ordered Si2.5Ge0.5N4 [Pm], oxygen dopant on a nitrogen site (O_N) (site 1 of 8), 1 in 16 by DFT (PBE) => lattice parameter a 7.792 Å, lattice parameter b 2.954 Å, c lattice constant 7.890 Å, average distance from the impurity site to the 3 nearest atoms 1.886 Å, volume change per atom 1.767 %
CsAgF3 [I4/mcm], neutral cesium vacancy defect (v_Cs), 30-atom cell by r2SCAN+SOC => density of states within about 0.4 eV of the Fermi energy 0.223 states/eV per atom
ordered SnSi1.5Ge0.5C2 [P1] by PET-OMat-S+D3(BJ) (machine-learned potential) => E_form 0.30 eV/atom
Cs2SnI6 [Fm-3m] by PET-OMAD-S (machine-learned potential) => V/N 42.6 Å³ per atom; vs lab value: volume 43.67 Å³/atom (293 K, diffraction)
N-phase NaNbO3 by WC => V/N 11.9 Å³ per atom; vs lab value: volume 11.93 Å³/atom (84 K, diffraction)
TiW3Fe8 [P3m1] by DFT-LDA => E_form -0.25 eV/atom
MoWSe4 [P-6m2], Bi substituting for Se (next to 3 Mo), 1 in 16 by r2SCAN+rVV10 (remark: doubtful) => net magnetic moment of the simulation cell (spin only) 0.911 μ_B
Hf3ZrSSe7 [Cm] by rev-vdW-DF2 (remark: doubtful: it includes the strain energy of another functional's geometry) => E_form -1.40 eV/atom
ordered Si1.5Ge1.5N4 [R-3m] by DFT (r2SCAN) => electron effective mass m* 0.37 m₀
Ru5Pt [Pmmn], (010) face, 6.4 Å film by DFT (r2SCAN) => mean nearest-neighbour (NN) spacing 2.597 Å, slab thickness between the outermost nuclei 4.319 Å, separation of the closest pair of atoms 2.578 Å
Ga2NP [P3m1], (11-20) face, 7.0 Å film by DFT (PBEsol) => surface energy 0.42 J/m²
Nb2W2Mo [Cm], zirconium dopant on a niobium site (Zr_Nb) (8-fold site), 25% Zr by TPSS => density of states within about 0.4 eV of the Fermi energy 0.699 states/eV per atom
ordered In0.25Al0.75N [P3m1], (11-20) face, 8.0 Å film by HSE06@PBE => calculated lowest direct band-gap energy E_dir 2.523 eV
ScGe2SbSe5 [P3m1], sheet, 1 layer by DFT-LDA => calculated VBM–CBM gap 0.73 eV
CoCuSi4 [R-3m] by PET-OMat-S (machine-learned potential) => frequency of the lowest Γ-point optical mode (negative values denote imaginary frequencies) 89.80 cm-1
PtCu2Al6 [P-3m1], silicon dopant on an aluminum site (Si_Al) (next to 1 Cu and 3 Pt), 16.7% Si by revTPSS => density of states within about 0.4 eV of the Fermi energy 0.283 states/eV per atom
Al8P3As5 [R3m] by DFT (PBEsol) => calculated widest gap in the density of states around E_F 1.180 eV, calculated HOMO-LUMO energy gap ΔE_HL 1.180 eV
Ge3SSeTe [Cm], neutral sulfur on the selenium site (S_Se), 24-atom cell, from the pure elements by DFT-LDA (remark: doubtful: it includes the strain energy of another functional's geometry) => defect formation energy -0.13 eV
Mo2Ni3P [P63/mmc], (10-10) surface, 12.2 Å film by DFT-LDA => density of states within about 0.2 eV of the Fermi energy 1.079 states/eV per atom
VMo3Te2S6 [Pm] by vdW-DF-cx (remark: doubtful: it includes the strain energy of another functional's geometry) => enthalpy of mixing ΔH_mix from the Pm end members VMo3Te8 and VMo3S8 -35.84 meV per atom
ordered Sn0.5Ge0.25Si0.25O2 [Imm2] by DFT (r2SCAN) => harmonic mean of the directional hole effective masses 1.397 m₀, polycrystalline shear modulus in the Voigt-Reuss-Hill approximation 109.8 GPa, VRH-averaged elastic modulus E 283.2 GPa
Cd2HgF6 [Immm], (100) face, 7.7 Å film by DFT (PBEsol) => EA 5.37 eV
corundum (Al2O3), (0001) face, 8.7 Å film by DFT (PBE) => ionization energy 6.64 eV
Hf4CN [Cmmm], (010) face, 7.6 Å film by DFT (PBE) => work function Φ 3.47 eV
CoCuSi2 [Pmc2_1], (010) face, 5.6 Å film by DFT (PBEsol) => surface energy 1.85 J/m²
ordered Hf0.5Ti0.5Si2 [P2/c], (001) face, 6.1 Å film by SevenNet-0 (machine-learned potential) => surface energy 1.40 J/m²
ordered Ta0.8Nb0.2C [C2/m], boron dopant on a carbon site (B_C) (next to 6 Ta), 1 in 15 by DFT (PBE) => lattice parameter a 10.52 Å, lattice parameter b 3.173 Å, c lattice constant 7.778 Å, average distance from the impurity site to the 6 nearest atoms 2.265 Å, volume change per atom 0.530 %
NiCuAl2 [P4/mmm], (110) surface, 8.2 Å film by DFT (r2SCAN) => density of states within about 0.2 eV of the Fermi energy 0.351 states/eV per atom
Ta2Nb2C3N [Cmm2] by DFT (PBE) => E_form -0.47 eV/atom
1T-PtSe2 [P-3m1] by DFT-LDA => density of states within about 0.4 eV of the Fermi energy 0.261 states/eV per atom
Sb2S3 [Pnma], 2D form, 1 layer by MACE-MPA-0 (machine-learned potential) (remark: doubtful: it includes the strain energy of another functional's geometry) => E_form -0.23 eV/atom
MgFeF4 [Cmmm] by HSEsol => maximum local spin moment 3.754 μ_B